First-principles data

SrC<sub>2</sub>-I / HSE06 hybrid DFT / average volume per atom 19.1 Å³ per atom [measured: volume = 19.09 Å³/atom (diffraction)]